Relaxed structures from a DFT study of N on O's site in Nb2O5 (C2/c)

They can include metastable forms and reference structures, such as a clean host or a free molecule. Learned potentials proposed many of the starting structures, and made any amorphous part.

A periodic cell (NNb48O119, charge +6, atomic moments summing to 0.8 μB), relaxed in r2SCAN with forces of up to 0.28 eV/Å left:
168
Lattice="-12.7944 0 -0.0595 -3.5454 7.3394 -10.813 -3.5454 -7.3394 -10.813" pbc="T T T"
O -17.413 -0.382 -21.008
O -7.411 0.403 -20.252
O -10.235 -0.366 -19.643
O -12.803 0.33 -19.17
O -15.609 -0.281 -18.8
O -11.744 -2.071 -18.267
O -18.123 0.328 -18.332
Nb -9.918 -1.176 -17.6
Nb -6.303 -1.197 -17.625
Nb -16.304 1.218 -17.646
Nb -12.784 1.237 -17.552
O -14.559 2.008 -17.598
O -8.109 -0.467 -17.501
O -10.975 0.353 -16.972
O -17.399 -2.146 -16.938
O -17.463 2.738 -16.893
O -13.494 -0.309 -16.471
O -16.233 0.216 -16.137
O -7.177 -2.372 -16.015
O -9.921 -2.137 -16.038
O -9.944 2.728 -16.031
O -12.452 -2.813 -15.588
O -5.907 -0.203 -15.637
O -12.461 2.067 -15.568
O -6.293 4.139 -15.324
Nb -16.948 -1.308 -14.964
O -8.922 0.454 -15.005
Nb -16.796 3.748 -14.999
O -8.852 -4.432 -14.915
Nb -10.664 -3.704 -14.9
O -15.211 -2.047 -14.876
Nb -13.435 -1.251 -14.898
Nb -10.7 1.234 -14.892
O -15.181 2.833 -14.89
Nb -13.391 3.698 -14.92
Nb -7.064 -3.85 -14.762
Nb -7.478 -0.648 -14.713
N -6.629 2.929 -14.665
O -11.661 4.524 -14.254
O -11.68 -0.358 -14.247
O -5.492 2.345 -14.243
O -5.307 -2.722 -14.146
O -7.648 2.906 -13.917
O -14.201 -4.622 -13.768
O -14.206 0.291 -13.775
O -14.223 5.168 -13.78
O -7.925 -2.184 -13.591
O -17.066 -0.188 -13.511
O -17.082 -5.155 -13.409
O -10.663 -2.726 -13.368
O -17.01 4.63 -13.421
O -10.618 2.148 -13.332
O -6.866 0.101 -12.984
O -13.165 -2.088 -12.87
O -13.149 2.808 -12.851
O -6.804 -4.497 -12.833
O -6.792 5.254 -12.845
Nb -14.254 1.29 -12.254
O -16.083 1.954 -12.271
O -9.55 4.383 -12.261
Nb -11.406 -6.096 -12.19
O -9.583 -5.347 -12.185
Nb -14.184 -3.652 -12.234
O -15.967 -2.879 -12.195
Nb -11.413 -1.192 -12.189
O -9.591 -0.477 -12.161
Nb -5.046 1.173 -12.19
Nb -11.396 3.695 -12.2
Nb -14.197 6.152 -12.23
Nb -4.95 6.16 -12.171
Nb -4.931 -3.605 -12.145
Nb -7.84 -6.021 -12.039
Nb -7.791 3.829 -11.938
Nb -7.926 -1.298 -11.77
O -12.416 0.36 -11.559
O -12.373 5.251 -11.556
O -12.398 -4.535 -11.542
O -6.043 2.742 -11.547
O -6.009 -2.129 -11.434
O -14.921 -5.176 -11.068
O -14.94 -0.269 -11.123
O -8.525 2.118 -11.098
O -14.905 4.598 -11.073
O -8.582 -2.877 -10.964
O -8.517 7.033 -11.047
O -11.359 -7.066 -10.657
O -4.994 0.23 -10.66
O -4.981 5.114 -10.665
O -4.96 -4.652 -10.639
O -11.363 -2.173 -10.648
O -11.333 2.749 -10.641
O -13.879 -2.799 -10.175
O -13.88 2.064 -10.206
O -7.497 -5.286 -10.128
O -7.5 -0.365 -10.084
O -7.508 4.531 -10.149
Nb -14.872 -6.186 -9.556
Nb -14.916 -1.247 -9.596
Nb -12.059 1.199 -9.561
Nb -5.612 -6.177 -9.472
O -10.314 -4.48 -9.452
Nb -12.106 -3.692 -9.497
O -10.284 0.451 -9.498
O -3.867 2.846 -9.462
Nb -14.874 3.609 -9.545
Nb -5.599 3.604 -9.458
O -10.272 5.34 -9.503
Nb -12.066 6.041 -9.514
O -3.876 -2.032 -9.43
Nb -5.646 -1.309 -9.408
Nb -8.547 1.298 -9.449
Nb -8.539 6.174 -9.418
Nb -8.557 -3.818 -9.307
O -13.11 4.52 -8.857
O -13.125 -5.242 -8.842
O -6.688 -2.825 -8.77
O -13.094 -0.379 -8.845
O -6.694 2.088 -8.834
O -9.234 2.772 -8.361
O -2.857 -4.662 -8.273
O -9.225 -2.161 -8.348
O -2.831 0.263 -8.347
O -2.863 5.091 -8.278
O -12.074 2.133 -7.986
O -5.671 -5.191 -7.923
O -12.085 -2.727 -7.944
O -5.65 -0.281 -7.909
O -5.652 4.611 -7.938
O -14.601 -2.061 -7.549
O -8.188 0.379 -7.461
O -14.585 2.762 -7.478
O -8.197 -4.545 -7.41
Nb -2.656 -3.579 -6.857
Nb -12.704 -1.055 -6.927
Nb -6.309 -3.649 -6.763
Nb -9.118 -1.186 -6.801
O -10.961 -0.442 -6.751
Nb -2.824 1.199 -6.792
Nb -6.374 1.3 -6.778
Nb -12.798 3.638 -6.813
Nb -9.237 3.752 -6.773
O -11.026 4.424 -6.818
O -4.579 1.985 -6.747
O -4.501 -3.064 -6.626
O -13.775 0.382 -6.171
O -7.397 -2.093 -6.146
O -7.412 2.826 -6.144
O -9.948 -2.737 -5.668
O -9.933 2.161 -5.667
O -3.444 -0.372 -5.594
O -12.938 -2.134 -5.334
O -12.767 2.7 -5.257
O -6.381 0.296 -5.243
O -8.903 -0.374 -4.758
O -2.519 2.101 -4.751
O -5.328 -1.986 -4.077
Nb -7.093 -1.22 -4.088
O -11.701 0.436 -4.076
Nb -13.458 1.152 -4.099
Nb -9.907 1.193 -4.126
Nb -3.654 -1.068 -3.91
O -1.725 -0.397 -3.397
O -8.133 2.084 -3.446
O -4.297 0.394 -2.921
O -7.085 -0.278 -2.535
O -9.614 0.349 -2.056
O -12.423 -0.447 -1.398
O -2.44 0.342 -0.702

A periodic cell (NNb20O49, charge +3), relaxed in r2SCAN with forces of up to 0.21 eV/Å left:
70
Lattice="6.3972 -7.3394 0.0298 -7.8231 -2.4465 5.3619 -4.9713 -7.3394 -5.4214" pbc="T T T"
Nb -3.546 -11.06 -4.165
Nb -0.66 -13.472 -4.047
O -5.267 -6.807 -4.015
Nb -3.422 -6.263 -4.046
O -1.766 -10.156 -3.497
O -1.711 -15.012 -3.382
O -4.267 -9.522 -2.991
O -0.688 -7.622 -2.61
O -0.689 -12.46 -2.532
O -7.067 -10.042 -2.544
O -3.273 -11.876 -2.053
O 3.264 -9.363 -2.09
O -3.159 -7.034 -2.082
O -4.376 -4.75 -2.082
Nb -4.249 -8.546 -1.451
Nb -1.555 -11.024 -1.388
O 0.112 -10.012 -1.418
Nb -7.766 -8.513 -1.358
O -6.009 -7.759 -1.395
Nb -1.322 -6.192 -1.42
O 0.413 -5.384 -1.355
Nb -4.251 -13.417 -1.287
O -6.013 -12.629 -1.325
Nb 2.152 -6.245 -1.271
Nb 1.919 -10.309 -1.144
O -8.826 -11.886 -0.772
O -2.448 -14.332 -0.698
O -2.509 -9.436 -0.687
O 4.013 -6.967 -0.682
N -4.084 -4.962 -0.733
O -2.625 -4.761 -0.61
O -5 -10.051 -0.28
O 1.517 -7.891 -0.304
O 1.442 -2.774 -0.303
O -4.981 -14.855 -0.073
O -7.82 -14.388 0.136
O -7.783 -9.561 0.14
O -1.312 -7.145 0.131
O -1.464 -2.231 0.099
O -1.362 -11.932 0.168
O -3.853 -12.532 0.649
O -10.325 -10.148 0.567
O -3.921 -7.665 0.602
O 2.44 -5.309 0.671
O -3.98 -2.79 0.751
Nb -8.452 -11.156 1.247
O -6.672 -6.794 1.161
Nb -4.915 -10.982 1.271
Nb -2.072 -8.631 1.288
Nb -8.512 -6.13 1.309
O -0.368 -4.457 1.277
O -6.669 -11.843 1.409
O -0.306 -9.334 1.414
Nb -2.113 -3.691 1.36
Nb 1.432 -8.49 1.524
Nb -4.879 -6.308 1.522
O -3.125 -10.136 1.976
O -9.597 -7.628 2.014
O -3.166 -5.243 2.003
O -5.655 -4.545 2.307
O -5.652 -9.48 2.445
O 0.671 -6.996 2.51
O -2.141 -7.589 2.821
O -8.433 -5.146 2.826
O -4.695 -7.006 3.3
O -4.622 -2.078 3.345
Nb -5.627 -3.693 3.919
Nb -2.747 -10.94 4.008
Nb -2.76 -6.095 4.007
O -0.99 -10.222 4.067

A periodic cell (NNb20O49, charge +2, atomic moments summing to 0.7 μB), relaxed in r2SCAN with forces of up to 0.19 eV/Å left:
70
Lattice="6.3972 -7.3394 0.0298 -7.8231 -2.4465 5.3619 -4.9713 -7.3394 -5.4214" pbc="T T T"
Nb -3.582 -11.075 -4.116
O -5.337 -6.916 -4.094
Nb -3.557 -6.197 -4.074
Nb -0.717 -13.51 -4.028
O -1.743 -15.061 -3.391
O -1.757 -10.178 -3.441
O 2.09 -11.96 -2.897
O -4.279 -9.541 -2.936
O -0.701 -12.527 -2.493
O -7.056 -10.056 -2.478
O -0.671 -7.75 -2.504
O -3.239 -7.018 -2.06
O -3.251 -11.888 -2.048
O 3.21 -9.407 -2.025
Nb 2.022 -10.822 -1.48
Nb -1.341 -6.335 -1.486
Nb -4.237 -13.452 -1.366
Nb -1.517 -11.012 -1.353
Nb -4.281 -8.557 -1.404
O -6.036 -7.777 -1.377
O 0.329 -5.356 -1.382
O -6.008 -12.671 -1.315
O 0.259 -10.204 -1.347
Nb -7.822 -8.513 -1.333
Nb 2.107 -6.132 -1.3
O -2.45 -14.316 -0.682
O -8.83 -11.895 -0.729
O -2.485 -9.437 -0.694
O 3.939 -6.993 -0.668
O -2.858 -4.83 -0.516
N -4.161 -5.172 -0.259
O -4.963 -14.963 -0.198
O -4.993 -10.082 -0.239
O 1.394 -7.651 -0.192
O 1.435 -2.753 -0.234
O -1.47 -2.266 0.124
O -7.833 -14.421 0.167
O -1.429 -11.941 0.198
O -7.807 -9.51 0.193
O -1.43 -7.107 0.171
O -10.327 -10.156 0.637
O -3.966 -2.824 0.644
O -3.912 -12.589 0.695
O -3.969 -7.745 0.681
O 2.437 -5.28 0.696
Nb -8.531 -11.178 1.198
O -6.687 -6.774 1.184
Nb -4.946 -11.031 1.307
Nb -2.104 -8.64 1.33
Nb -8.557 -6.151 1.345
O -0.4 -4.453 1.302
O -6.737 -11.813 1.364
O -0.34 -9.358 1.378
Nb 1.447 -8.623 1.373
Nb -2.154 -3.674 1.422
Nb -4.898 -6.278 1.502
O -3.16 -10.159 1.998
O -9.565 -7.699 2.034
O -3.133 -5.244 2.096
O -5.659 -4.576 2.4
O -5.686 -9.512 2.496
O 0.697 -7.084 2.522
O -2.131 -7.63 2.873
O -8.488 -5.169 2.858
O -4.663 -6.99 3.345
O -4.626 -2.106 3.376
Nb -2.838 -10.954 4.044
Nb -2.764 -6.118 4.043
Nb -5.679 -3.647 3.98
O -1.053 -10.242 4.052

A periodic cell (NNb20O49, charge +5), relaxed in r2SCAN with forces of up to 0.98 eV/Å left:
70
Lattice="6.3972 -7.3394 0.0298 -7.8231 -2.4465 5.3619 -4.9713 -7.3394 -5.4214" pbc="T T T"
Nb -0.74 -13.71 -4.386
O -5.348 -6.859 -4.054
Nb -3.527 -6.115 -4.081
Nb -3.49 -11.112 -4.031
O -1.764 -15.049 -3.455
O -1.656 -10.2 -3.356
O -4.167 -9.485 -2.893
O 2.167 -11.954 -2.827
O -6.971 -9.935 -2.564
O -0.729 -7.619 -2.449
O -0.447 -12.913 -2.119
O -3.062 -11.905 -2.053
O 3.177 -9.328 -2.108
O -3.244 -6.934 -2.023
O -6.037 -7.391 -1.48
Nb -4.188 -13.421 -1.391
Nb 2.288 -10.811 -1.401
Nb -7.99 -8.645 -1.429
Nb -4.122 -8.547 -1.359
N -6.028 -6.099 -1.39
O 0.297 -5.302 -1.37
O -5.944 -12.596 -1.281
Nb -1.431 -10.858 -1.287
O 0.415 -10.39 -1.288
Nb 1.956 -6.207 -1.304
Nb -1.481 -6.085 -1.324
O -2.388 -14.292 -0.709
O -8.819 -11.849 -0.697
O -2.435 -9.323 -0.654
O 3.97 -6.994 -0.729
O -2.616 -4.587 -0.622
O -5.078 -9.88 -0.252
O -4.928 -14.924 -0.226
O 1.384 -7.726 -0.245
O 1.443 -2.769 -0.173
O -1.496 -2.2 0.088
O -1.429 -11.891 0.193
O -7.82 -9.457 0.166
O -1.407 -7.004 0.241
O -7.812 -14.353 0.328
O -3.899 -12.514 0.648
O -10.326 -10.131 0.66
O -3.939 -7.548 0.682
O 2.452 -5.311 0.7
O -4.009 -2.873 0.687
Nb -4.966 -10.984 1.235
O -6.66 -6.752 1.23
Nb -8.522 -6.186 1.246
O -6.736 -11.708 1.321
Nb -8.546 -11.033 1.363
O -0.411 -9.31 1.374
Nb 1.372 -8.667 1.363
Nb -2.153 -8.486 1.444
O -0.332 -4.401 1.385
Nb -2.119 -3.688 1.367
Nb -4.894 -6.283 1.788
O -3.171 -10.067 1.98
O -9.548 -7.672 1.953
O -3.152 -5.199 2.102
O -5.708 -9.441 2.44
O -5.663 -4.535 2.447
O 0.719 -7.073 2.506
O -8.468 -5.181 2.82
O -2.169 -7.54 3.004
O -4.665 -2.089 3.383
O -4.705 -6.994 3.497
Nb -2.721 -11.051 3.914
O -1.029 -10.199 4.093
Nb -5.704 -3.73 4.104
Nb -2.705 -6.01 4.217

A periodic cell (NNb48O119, charge +5), relaxed in r2SCAN with forces of up to 0.24 eV/Å left:
168
Lattice="-12.7944 0 -0.0595 -3.5454 7.3394 -10.813 -3.5454 -7.3394 -10.813" pbc="T T T"
O -17.451 -0.352 -20.964
O -7.487 0.467 -20.253
O -10.281 -0.384 -19.684
O -12.772 0.251 -19.136
O -15.647 -0.3 -18.744
O -8.98 1.727 -18.361
O -11.791 -2.112 -18.256
O -18.169 0.347 -18.27
O -8.171 -0.11 -17.669
Nb -10.162 -1.313 -17.632
Nb -16.329 1.204 -17.619
Nb -12.791 1.201 -17.577
N -8.167 1.191 -17.588
O -14.559 1.978 -17.599
Nb -6.191 -1.29 -17.52
O -17.348 -2.091 -16.941
O -10.935 0.344 -16.937
O -17.533 2.697 -16.921
O -13.47 -0.307 -16.451
O -7.201 -2.604 -16.375
O -9.953 -2.163 -16.056
O -16.336 0.259 -16.061
O -9.967 2.749 -16.024
O -12.453 2.072 -15.556
O -12.461 -2.822 -15.549
O -6.078 -0.286 -15.512
O -8.813 0.517 -14.956
O -15.277 2.88 -14.959
Nb -17.057 3.53 -14.994
O -8.859 -4.413 -14.864
Nb -10.676 -3.745 -14.868
Nb -7.093 -3.681 -14.872
O -15.261 -1.985 -14.852
Nb -13.46 -1.281 -14.888
Nb -10.669 1.198 -14.88
Nb -13.47 3.638 -14.906
Nb -17.022 -1.254 -14.841
Nb -7.059 0.956 -14.415
O -5.288 -2.777 -14.186
O -11.664 -0.366 -14.238
O -5.305 2.042 -14.164
O -11.683 4.544 -14.226
O -14.184 0.31 -13.781
O -7.787 2.738 -13.791
O -14.219 -4.62 -13.729
O -7.799 -2.162 -13.657
O -14.224 5.157 -13.745
O -17.018 4.522 -13.42
O -17.09 -5.197 -13.348
O -10.653 -2.729 -13.349
O -17.07 -0.248 -13.322
O -10.643 2.161 -13.341
O -13.176 -2.076 -12.857
O -13.147 2.825 -12.87
O -6.782 5.23 -12.868
O -6.794 -4.529 -12.821
O -6.822 0.308 -12.685
Nb -7.901 -6.039 -12.258
Nb -4.904 5.992 -12.283
Nb -11.433 -6.075 -12.153
O -9.641 -5.307 -12.224
Nb -14.211 -3.617 -12.204
O -16.012 -2.917 -12.19
Nb -11.361 -1.208 -12.19
Nb -14.127 1.263 -12.234
O -15.919 2.04 -12.151
Nb -11.361 3.721 -12.182
Nb -7.795 3.688 -12.201
O -9.56 4.428 -12.192
Nb -14.21 6.128 -12.2
Nb -4.984 -3.663 -12.113
O -9.575 -0.472 -12.149
Nb -4.855 1.298 -12.052
Nb -7.888 -1.391 -12.006
O -12.424 -4.519 -11.514
O -12.386 0.358 -11.534
O -5.976 2.804 -11.501
O -12.4 5.26 -11.527
O -5.994 -2.115 -11.447
O -14.933 -0.277 -11.127
O -8.531 7.083 -11.074
O -14.93 -5.157 -11.025
O -8.56 -2.85 -10.952
O -8.478 2.139 -11.04
O -14.921 4.612 -11.034
O -11.355 2.721 -10.656
O -4.977 5.178 -10.654
O -11.385 -7.033 -10.608
O -11.345 -2.182 -10.646
O -4.941 0.272 -10.554
O -4.993 -4.617 -10.535
O -13.884 -2.785 -10.159
O -13.869 2.079 -10.155
O -7.5 4.542 -10.151
O -7.476 -5.311 -10.126
O -7.487 -0.416 -10.077
Nb -5.72 -6.394 -9.827
Nb -14.905 -1.212 -9.575
Nb -8.568 6.072 -9.562
Nb -14.899 -6.133 -9.496
Nb -12.096 -3.691 -9.481
O -10.27 0.45 -9.479
Nb -12.049 1.165 -9.516
Nb -8.479 1.178 -9.486
O -3.918 2.921 -9.459
Nb -14.899 3.596 -9.517
Nb -5.687 3.651 -9.451
O -10.335 5.342 -9.526
Nb -12.121 6.064 -9.495
O -10.293 -4.464 -9.416
Nb -8.51 -3.829 -9.353
O -3.876 -1.99 -9.411
Nb -5.666 -1.299 -9.419
O -13.123 -5.244 -8.819
O -13.093 -0.361 -8.846
O -6.705 2.116 -8.795
O -13.125 4.524 -8.83
O -6.619 -2.925 -8.748
O -9.154 -2.212 -8.262
O -2.823 0.321 -8.335
O -9.245 2.713 -8.332
O -2.839 5.182 -8.274
O -2.844 -4.646 -8.224
O -12.097 -2.709 -7.95
O -5.692 -0.321 -7.879
O -12.051 2.136 -7.945
O -5.581 4.706 -7.935
O -14.612 -2.011 -7.531
O -14.605 2.817 -7.458
O -8.076 -4.618 -7.426
O -8.197 0.37 -7.421
Nb -2.72 -3.488 -6.802
Nb -12.766 -1.131 -6.798
Nb -9.225 -1.149 -6.772
O -10.999 -0.42 -6.775
Nb -2.84 1.254 -6.771
O -4.614 1.997 -6.755
Nb -12.758 3.613 -6.822
O -11.018 4.438 -6.781
Nb -6.45 -3.524 -6.697
O -4.585 -3.068 -6.7
Nb -6.39 1.256 -6.741
Nb -9.287 3.59 -6.743
O -7.393 -2.028 -6.066
O -13.821 0.373 -6.149
O -7.427 2.812 -6.112
O -9.916 -2.722 -5.625
O -3.531 -0.316 -5.626
O -9.979 2.122 -5.62
O -12.876 -2.226 -5.327
O -6.407 0.315 -5.181
O -12.789 2.721 -5.242
O -2.599 -2.919 -4.749
O -8.928 -0.367 -4.718
O -2.53 2.124 -4.715
O -5.346 -1.985 -4.079
Nb -3.563 -1.292 -4.085
O -11.758 0.444 -4.091
Nb -13.549 1.182 -4.084
Nb -7.121 -1.22 -4.006
Nb -9.979 1.149 -4.043
O -1.746 -0.404 -3.423
O -8.158 2.078 -3.415
O -4.283 0.284 -2.949
O -7.103 -0.28 -2.457
O -9.642 0.357 -2.038
O -12.449 -0.469 -1.421
O -2.427 0.317 -0.782

A periodic cell (NNb20O49, charge +5), relaxed in r2SCAN with forces of up to 0.59 eV/Å left:
70
Lattice="6.3972 -7.3394 0.0298 -7.8231 -2.4465 5.3619 -4.9713 -7.3394 -5.4214" pbc="T T T"
Nb -0.668 -13.503 -4.083
Nb -3.578 -11.1 -4.121
Nb -3.411 -6.327 -4.145
O -5.267 -6.795 -4.011
O -1.791 -10.189 -3.52
O -1.744 -15.044 -3.378
O -4.305 -9.508 -3.039
O -0.767 -12.524 -2.559
O -0.678 -7.698 -2.604
O -7.115 -10.019 -2.519
O -3.288 -11.858 -2.063
O 3.235 -9.442 -2.112
O -3.222 -6.985 -2.138
O 0.168 -10.156 -1.597
Nb -4.244 -8.57 -1.487
Nb -1.329 -6.29 -1.545
Nb -1.543 -11.064 -1.403
O -5.99 -7.749 -1.368
O 0.363 -5.366 -1.408
O -4.763 -4.965 -1.397
O -6.018 -12.59 -1.297
Nb -7.732 -8.497 -1.303
Nb 2.15 -6.054 -1.292
Nb -4.269 -13.358 -1.197
Nb 1.778 -9.521 -0.955
O -8.827 -11.901 -0.775
O -2.459 -14.328 -0.69
O -2.497 -9.438 -0.74
O 3.949 -7.013 -0.692
O -2.776 -4.794 -0.545
N -4.059 -5.165 -0.429
O -5.001 -10.037 -0.29
O 1.409 -2.861 -0.326
O 1.419 -7.796 -0.214
O -5 -14.891 -0.145
O -7.867 -14.414 0.111
O -1.4 -7.107 0.092
O -1.526 -2.242 0.083
O -1.382 -11.946 0.172
O -7.792 -9.551 0.182
O -10.325 -10.228 0.535
O -3.948 -7.663 0.592
O -3.873 -12.525 0.654
O 2.39 -5.349 0.671
O -4.085 -2.796 0.717
Nb -8.444 -11.243 1.171
Nb -2.075 -8.615 1.24
O -6.686 -6.819 1.19
O -6.669 -11.844 1.325
Nb -4.917 -10.94 1.271
O -0.302 -9.303 1.304
Nb -8.513 -6.135 1.316
O -0.408 -4.444 1.315
Nb -2.136 -3.665 1.386
Nb -4.895 -6.275 1.471
Nb 1.368 -8.435 1.836
O -3.14 -10.127 1.971
O -9.669 -7.631 2.003
O -3.164 -5.226 2.056
O -5.675 -4.543 2.284
O 0.58 -6.897 2.519
O -5.707 -9.571 2.556
O -2.133 -7.607 2.808
O -8.455 -5.147 2.829
O -4.684 -6.978 3.296
O -4.688 -2.081 3.42
Nb -2.749 -10.934 3.997
Nb -2.722 -6.125 3.974
Nb -5.682 -3.823 3.96
O -0.993 -10.229 4.092

A periodic cell (NNb20O49, charge +5), relaxed in r2SCAN with forces of up to 0.25 eV/Å left:
70
Lattice="6.3972 -7.3394 0.0298 -7.8231 -2.4465 5.3619 -4.9713 -7.3394 -5.4214" pbc="T T T"
Nb -3.608 -11.086 -4.107
O -5.342 -6.962 -4.114
Nb -3.612 -6.192 -4.073
Nb -0.711 -13.509 -4.023
O -1.67 -10.111 -3.494
O -1.767 -15.069 -3.406
O -4.216 -9.544 -2.949
O 2.13 -12.026 -2.803
O -7.079 -10.052 -2.56
O -0.696 -12.537 -2.481
O -0.694 -7.652 -2.467
O -3.156 -11.863 -2.056
O 3.181 -9.409 -2.08
O -3.202 -7.017 -2.045
Nb -1.417 -10.738 -1.729
Nb -7.772 -8.477 -1.462
O -6.015 -7.756 -1.457
Nb -4.163 -13.443 -1.431
Nb 2.25 -10.864 -1.394
Nb -4.248 -8.536 -1.415
O 0.342 -5.364 -1.355
O -5.91 -12.624 -1.297
O 0.373 -10.344 -1.282
Nb -1.444 -6.132 -1.311
Nb 2.027 -6.264 -1.153
O -2.381 -14.256 -0.699
O -8.78 -11.863 -0.733
O -2.414 -9.461 -0.671
O 3.968 -6.995 -0.67
O -2.64 -4.66 -0.632
O -4.975 -10.018 -0.254
O -4.891 -14.912 -0.163
O 1.401 -7.78 -0.192
O 1.439 -2.765 -0.227
O -1.115 -12.061 0.118
O -1.46 -2.212 0.082
O -7.745 -9.364 0.184
O -1.402 -7.098 0.23
N -6.436 -5.34 0.17
O -7.735 -14.407 0.266
O -10.319 -10.146 0.615
O -3.977 -7.641 0.632
O -3.901 -12.503 0.679
O 2.453 -5.296 0.699
O -4.024 -2.952 0.674
O -6.606 -6.416 0.889
Nb -8.476 -10.843 1.226
O -6.752 -11.752 1.3
Nb -5.048 -10.886 1.334
Nb -8.863 -6.169 1.338
O -0.375 -4.506 1.282
Nb -2.085 -3.605 1.275
O -0.369 -9.407 1.414
Nb -2.101 -8.596 1.368
Nb 1.41 -8.739 1.454
Nb -4.614 -6.299 1.841
O -3.153 -10.137 2.015
O -9.568 -7.746 2.042
O -3.065 -5.268 2.064
O -5.617 -4.637 2.442
O -5.68 -9.403 2.469
O 0.688 -7.092 2.477
O -8.471 -5.163 2.79
O -2.196 -7.576 2.898
O -4.63 -2.108 3.367
O -4.663 -7.017 3.524
Nb -2.765 -10.865 3.974
Nb -5.631 -3.694 4.043
O -1.004 -10.218 4.063
Nb -2.651 -6.036 4.211

A periodic cell (NNb48O119, charge +5), relaxed in r2SCAN with forces of up to 0.22 eV/Å left:
168
Lattice="-12.7944 0 -0.0595 -3.5454 7.3394 -10.813 -3.5454 -7.3394 -10.813" pbc="T T T"
O -17.444 -0.335 -20.974
O -7.472 0.44 -20.266
O -10.29 -0.366 -19.63
O -12.813 0.276 -19.148
O -15.643 -0.271 -18.737
O -11.764 -2.078 -18.252
O -18.171 0.35 -18.272
Nb -9.977 -1.208 -17.582
Nb -6.423 -1.195 -17.587
O -8.203 -0.448 -17.603
Nb -16.371 1.229 -17.599
Nb -12.819 1.229 -17.62
O -14.592 1.98 -17.593
O -17.393 -2.043 -16.904
O -10.954 0.412 -16.909
O -17.555 2.735 -16.893
O -7.11 -2.705 -16.4
O -13.456 -0.269 -16.392
O -9.666 2.61 -16.119
O -9.961 -2.123 -16.008
O -16.367 0.285 -16.041
N -8.586 1.995 -16.027
O -12.471 2.15 -15.556
O -12.479 -2.816 -15.545
O -6.16 -0.259 -15.544
O -8.758 0.923 -15.313
Nb -17 3.804 -15.002
O -8.874 -4.419 -14.869
Nb -10.661 -3.725 -14.879
Nb -7.086 -3.706 -14.872
O -15.325 -2.016 -14.873
Nb -17.075 -1.264 -14.901
Nb -13.536 -1.336 -14.89
Nb -11.013 1.153 -14.884
O -15.279 2.942 -14.946
Nb -13.551 3.803 -14.848
Nb -6.753 1.093 -14.343
O -5.309 -2.768 -14.19
O -11.686 -0.437 -14.185
O -11.664 4.548 -14.247
O -5.184 2.118 -14.138
O -14.169 0.291 -13.77
O -7.768 2.72 -13.779
O -14.218 -4.618 -13.745
O -7.806 -2.114 -13.713
O -14.225 5.24 -13.736
O -17.065 -5.162 -13.372
O -17.13 -0.183 -13.379
O -10.593 2.162 -13.444
O -17.036 4.657 -13.405
O -10.658 -2.757 -13.318
O -13.186 -2.083 -12.854
O -13.108 2.823 -12.907
O -6.797 -4.508 -12.816
O -6.764 5.252 -12.839
O -6.803 0.35 -12.677
Nb -11.382 -6.053 -12.166
Nb -7.817 -6.065 -12.187
O -9.592 -5.337 -12.163
Nb -14.221 -3.647 -12.207
O -16 -2.894 -12.205
O -9.584 -0.465 -12.216
Nb -14.049 1.248 -12.227
O -15.817 2.133 -12.167
Nb -7.783 3.729 -12.185
Nb -11.358 3.769 -12.216
O -9.544 4.442 -12.221
Nb -4.992 6.187 -12.151
Nb -4.976 -3.646 -12.134
Nb -11.349 -1.259 -12.145
Nb -4.716 1.391 -12.072
Nb -14.221 6.237 -12.141
Nb -7.89 -1.39 -12.043
O -12.418 -4.52 -11.516
O -5.989 -2.063 -11.494
O -12.36 0.35 -11.546
O -5.921 2.808 -11.547
O -12.372 5.263 -11.534
O -14.95 -0.247 -11.124
O -8.469 2.162 -11.063
O -14.942 -5.134 -10.991
O -8.605 -2.834 -11.012
O -14.896 4.644 -11.05
O -8.524 7.053 -11.026
O -11.328 2.727 -10.709
O -11.38 -7.049 -10.636
O -5 -4.614 -10.594
O -11.326 -2.18 -10.586
O -4.975 5.191 -10.628
O -4.838 0.375 -10.539
O -13.889 -2.765 -10.157
O -13.843 2.099 -10.17
O -7.48 4.508 -10.179
O -7.531 -5.268 -10.099
O -7.479 -0.372 -10.133
Nb -14.924 -1.187 -9.572
Nb -14.951 -6.15 -9.471
O -10.386 -4.52 -9.467
Nb -12.186 -3.691 -9.464
Nb -5.617 -1.111 -9.543
O -10.27 0.469 -9.498
Nb -8.499 1.211 -9.504
Nb -12.038 1.254 -9.497
O -3.888 2.909 -9.485
Nb -14.887 3.636 -9.53
Nb -5.664 3.64 -9.457
O -10.303 5.347 -9.482
Nb -12.072 6.09 -9.48
Nb -8.507 6.051 -9.51
Nb -5.703 -6.177 -9.449
Nb -8.657 -3.845 -9.424
O -3.884 -1.976 -9.45
O -6.66 -2.799 -8.902
O -13.084 -0.335 -8.85
O -13.163 -5.23 -8.784
O -6.686 2.082 -8.826
O -13.113 4.559 -8.835
O -9.173 -2.203 -8.315
O -2.814 0.321 -8.325
O -9.216 2.734 -8.342
O -2.852 5.168 -8.304
O -2.887 -4.642 -8.186
O -12.052 2.207 -7.955
O -5.693 -5.187 -7.899
O -12.102 -2.706 -7.934
O -5.685 -0.317 -7.909
O -5.686 4.608 -7.913
O -14.605 -2.018 -7.533
O -14.591 2.834 -7.47
O -8.191 -4.534 -7.439
O -8.18 0.358 -7.449
Nb -6.394 -3.418 -7.145
Nb -12.728 -1.039 -6.889
Nb -2.722 -3.477 -6.789
Nb -9.185 -1.168 -6.795
O -10.96 -0.39 -6.815
Nb -6.402 1.292 -6.769
Nb -2.829 1.297 -6.774
O -4.614 1.999 -6.782
Nb -12.816 3.749 -6.78
Nb -9.246 3.707 -6.797
O -11.017 4.459 -6.772
O -4.62 -2.987 -6.683
O -13.802 0.4 -6.177
O -7.384 -2.136 -6.111
O -7.418 2.825 -6.112
O -9.953 -2.692 -5.643
O -3.522 -0.284 -5.626
O -9.94 2.169 -5.632
O -12.824 -2.109 -5.338
O -12.802 2.75 -5.261
O -6.388 0.291 -5.238
O -8.903 -0.366 -4.766
O -2.591 -2.878 -4.732
O -2.526 2.101 -4.722
O -5.32 -1.984 -4.069
Nb -7.092 -1.216 -4.058
Nb -3.556 -1.224 -4.071
O -11.73 0.467 -4.114
Nb -13.511 1.2 -4.099
Nb -9.939 1.184 -4.099
O -1.741 -0.357 -3.409
O -8.141 2.085 -3.417
O -4.271 0.293 -2.916
O -7.103 -0.265 -2.514
O -9.63 0.379 -2.035
O -12.445 -0.416 -1.4
O -2.468 0.379 -0.687
